{"formula": "ordered Cd0.75Zn0.25S0.5Te0.5", "sg": "P3m1", "case": "under an applied pressure of 1.5 GPa", "xc": "Stillinger-Weber (force field)", "V/N [A^3/atom]": 27.1}
{"formula": "MnPtO4", "sg": "I4_1md", "xc": "AM05", "magnetic moment per atom [Bohr magnetons per atom]": 0.00}
{"formula": "tetragonal scheelite BiVO4", "xc": "DFT-LDA", "V/N [A^3/atom]": 12.3, "experiment": "BiVO4 (Pbcn): volume 13.51 Å³/atom (diffraction)"}
{"formula": "ZrRhPdAu", "sg": "Pmmm", "case": "uniaxial ε_[010] = +1.6%, ε⊥ = 0", "xc": "r²SCAN+SOC", "DOS near EF (about ±0.2 eV) [states/eV per atom]": 0.204, "mean Fermi velocity ⟨vF⟩ [10⁵ m/s]": 3.549, "strain energy per atom [meV per atom]": 3.758, "tension-positive uniaxial stress [GPa]": 4.423}
{"formula": "Ti2AlSn", "sg": "I-4m2", "xc": "GGA-PBEsol", "bulk elastic modulus [GPa]": 118}
{"formula": "V4CrFe3", "sg": "C2", "xc": "r²SCAN", "formation enthalpy [eV per atom]": 0.11}
{"formula": "Pt4AlGe3", "sg": "Pm", "xc": "PET-OMAD-S (machine-learned potential)", "V/N [A^3/atom]": 15.9}
{"formula": "Pb5SnS2Te4", "sg": "Pm", "case": "-3.6% biaxial strain in the (100) plane, other dimensions held", "xc": "PET-OMAD-S (machine-learned potential)", "strain energy per atom [meV per atom]": 27.97, "average in-plane stress (tensile positive) [GPa]": -4.513}
{"formula": "Mg2ZrPt3", "sg": "P4/mmm", "xc": "MACE-MPA-0 (machine-learned potential)", "Voigt–Reuss–Hill shear modulus [GPa]": 28.66, "polycrystalline Young's modulus (Hill) [GPa]": 79.17, "c11 [GPa]": 113.1, "c12 [GPa]": 106.1, "c13 [GPa]": 106.4, "c33 [GPa]": 148.8}
{"formula": "Ba2Ca2O2SeTe", "sg": "P3m1", "xc": "r²SCAN", "formation enthalpy [eV per atom]": -2.42}
{"formula": "SrMg2H6", "sg": "P4/mmm", "case": "at 4 GPa", "xc": "N12", "remark": "without LO-TO splitting", "ω_max(Γ) [cm-1]": 1962}
{"formula": "K2SnBr4", "sg": "C2/m", "xc": "GGA-PBEsol", "remark": "without LO-TO splitting", "ω_max(Γ) [cm-1]": 136}
{"formula": "CsErS2", "sg": "R-3m", "xc": "SevenNet-0+D3(BJ) (machine-learned potential)", "V/N [A^3/atom]": 27.9}
{"formula": "BaLaZr2O6", "sg": "P4/mmm", "xc": "MACE-MPA-0 (machine-learned potential)", "Voigt–Reuss–Hill shear modulus [GPa]": 66.99, "polycrystalline Young's modulus (Hill) [GPa]": 176.0, "c11 [GPa]": 285.3, "c12 [GPa]": 94.64, "c13 [GPa]": 92.06, "c33 [GPa]": 289.9}
{"formula": "PtPbPO6", "sg": "P312", "xc": "r²SCAN", "formation enthalpy [eV per atom]": -1.29}
{"formula": "AuGaSnS4", "sg": "I-4", "xc": "r²SCAN", "crystal density [g/cm3]": 5.135, "mean nearest-neighbour (NN) spacing [Å]": 2.341, "lattice constant a [Å]": 5.648, "lattice parameter c [Å]": 10.41, "average of the 4 shortest interatomic distances from the Au site [Å]": 2.505}
{"formula": "Pb2Mg2SeSTe2", "sg": "Pm", "xc": "GGA-PBEsol", "calculated energy gap [eV]": 0.61}
{"formula": "Rb2NaAuO", "sg": "P4/mmm", "case": "on the lattice of K2NaAuO", "xc": "GGA-PBEsol", "calculated energy gap [eV]": 0.23}
{"formula": "Fr2ZnF5", "sg": "P4/mmm", "case": "-1% uniaxial strain along [110]", "xc": "HSE", "V/N [A^3/atom]": 23.1}
{"formula": "ReRhCoSi", "sg": "F-43m", "xc": "r²SCAN+rVV10", "magnetic moment per atom [Bohr magnetons per atom]": 1.14}
{"formula": "rock-salt SrO", "sg": "Fm-3m", "case": "under biaxial strain of -2.4% in the (110) plane", "xc": "HSE12s", "calculated energy gap [eV]": 4.91, "experiment": "unstrained SrO (rock-salt, Fm-3m): band gap 5.9 eV"}
{"formula": "SrSn2N2", "sg": "R-3m", "xc": "SevenNet-l3i5+D3(BJ) (machine-learned potential)", "remark": "doubtful: it relaxed to a cell whose proportions differ from the given one's by over 8%", "c44 [GPa]": 6.94, "νH": 0.384}
{"formula": "PtBiTe", "sg": "Pmn2_1", "xc": "r²SCAN+SOC", "calculated energy gap [eV]": 0.00, "experiment": "PtBiTe (pyrite type): band gap 0 eV (a metal, no gap)"}
{"formula": "Ni3SnN", "sg": "Pm-3m", "case": "under biaxial strain of -3% in the (111) plane", "xc": "HISS", "V/N [A^3/atom]": 11.2}
{"formula": "Pt2Si", "sg": "I4/mmm", "case": "-2% uniaxial strain along [001]", "xc": "AM05", "V/N [A^3/atom]": 15.1, "experiment": "unstrained Pt2Si (I4/mmm): volume 15.49 Å³/atom (diffraction)"}
{"formula": "NaZnAsO4", "sg": "I-4", "case": "uniaxially strained by +2% along [100]", "xc": "HSEsol", "calculated direct band gap [eV]": 5.071}
{"formula": "TiNbP2", "sg": "P-3m1", "case": "in the TiWP2 lattice", "xc": "GGA-PBEsol", "remark": "without LO-TO splitting", "ω_max(Γ) [cm-1]": 425}
{"formula": "Li2NaTa3O9", "sg": "P-3m1", "xc": "HSE", "formation enthalpy [eV per atom]": -2.69}
{"formula": "MoRu2Co", "sg": "P4/mmm", "xc": "GGA-PBEsol", "remark": "without LO-TO splitting", "ω_max(Γ) [cm-1]": 201}
{"formula": "Cs2SnBrCl3I2", "sg": "Fmm2", "case": "under biaxial strain of +3% in the (100) plane", "xc": "r²SCAN", "lowest optical phonon frequency at Γ (imaginary shown as negative) [cm-1]": 11.89, "average high-frequency dielectric constant": 3.250, "zero-frequency electronic refractive index (directional average)": 1.803}
{"formula": "TiRu5Si4", "sg": "P4/mmm", "xc": "HSEsol", "DOS near EF (about ±0.2 eV) [states/eV per atom]": 0.090}
{"formula": "AuZn4", "sg": "I4/mmm", "xc": "GGA-PBEsol", "V/N [A^3/atom]": 14.8}